Computed values

r2SCAN meta-GGA run on Nb5Co4Ge (C2/m) finished: volume = 14.6 Å³ per atom
r2SCAN meta-GGA run on Y2BeO4 (P21/c) finished: shear modulus = 83 GPa, Young's modulus = 212 GPa
r2SCAN meta-GGA run on MgThN2 (R-3m) finished: bulk modulus = 133 GPa
r2SCAN meta-GGA run on TaSn (P-3m1) finished: energy of formation = 0.03 eV per atom
r2SCAN meta-GGA run on CrNiSi2 (P-3m1) finished: volume = 11.8 Å³ per atom
r2SCAN+rVV10 run on Ge5C2F2 (P21/m) finished: theoretical band gap = 0.00 eV
r2SCAN+rVV10 run on AgI (P-421m) finished: volume = 29.1 Å³ per atom [experiment: AgI (P6mm): volume = 34.45 Å³/atom (diffraction)]
diffusion Monte Carlo on cohesion (with LDA's fixed nodes, against r2SCAN) run on LiAsN2 (I-42d) finished: correction by diffusion Monte Carlo to the cohesive energy = 0.10 eV per atom
r2SCAN meta-GGA run on CoGe2 (Cmce) finished: bulk modulus = 146 GPa
r2SCAN meta-GGA run on Li7O3 (Pmmn) finished: net moment = 0.00 μB per atom
r2SCAN+U+rVV10 run on MoF4 (R-3) finished: volume = 15.9 Å³ per atom
r2SCAN meta-GGA run on Ni2GaAl3O8 (P4122) finished: shear strain at the peak stress = 24 %, ideal shear strength of the (001) planes along a = 30.2 GPa
r2SCAN+rVV10 run on Y3S5 (P21/c) finished: density = 4.13 g/cm³, energy above competing phases = 55 meV/atom, cohesive energy = 5.78 eV/atom
HSE06 hybrid DFT run on Cr6Se2S7 (Pca21) finished: theoretical band gap = 1.05 eV
r2SCAN meta-GGA run on BaZr2F10 (C2/c) finished: energy of formation = -4.11 eV per atom
r2SCAN meta-GGA run on Mn4Ni3Cu8Au (Amm2) finished: net moment = 0.00 μB per atom